Calculated properties

Q: What does PBEsol give for KScTe2 (P63/mmc)?
A: The wavenumber of the lowest-lying optical phonon at the Brillouin zone centre (negative if imaginary) is 32.49 cm-1.

Q: What does vdW-DF-cx give for In8Al2P8BiSb (Pm)?
A: The calculated electronic band gap is 0.00 eV.

Task: estimate the HSE06 result for C6H8Cl2N2Pt (P2/c).
Answer: calculated direct band gap 3.036 eV

Task: estimate the PBEsol result for MoN (Pnma) (-2.4% [001] uniaxial strain).
Answer: cell volume per atom 9.7 Å3/atom
As measured, unstrained MoN (P63mc) has a volume of 10.01 Å³/atom (diffraction).

Q: What does r2SCAN+D3(BJ) give for SrBi2S4 (Cmcm)?
A: The theoretical density is 5.797 g/cm³, the average nearest-neighbour interatomic distance is 2.778 Å, the cell parameter a is 4.018 Å, the b is 13.27 Å, the lattice constant c is 13.62 Å and the shortest Bi nearest-neighbor distance is 2.699 Å.

Q: What does EV93 give for NbF5 (P4/n) (at 6 GPa)?
A: The calculated direct band gap is 5.226 eV.

Task: estimate the PBEsol result for ordered CoAl0.5In0.5O4 (P-1) (moments aligned ferromagnetically).
Answer: magnetization M 0.33 μB/atom

Q: What does HSE06 give for AgC2N3 (Pnma) (external pressure of 8 GPa)?
A: The calculated direct band gap is 4.764 eV.